CsEuS2 (R-3m): theory against experiment

Lattice constant c
- calculated, PBEsol: 23.68 Å
- lab: 24.026 Å

Lattice constant a
- calculated, PBEsol: 4.149 Å
- lab: 4.137 Å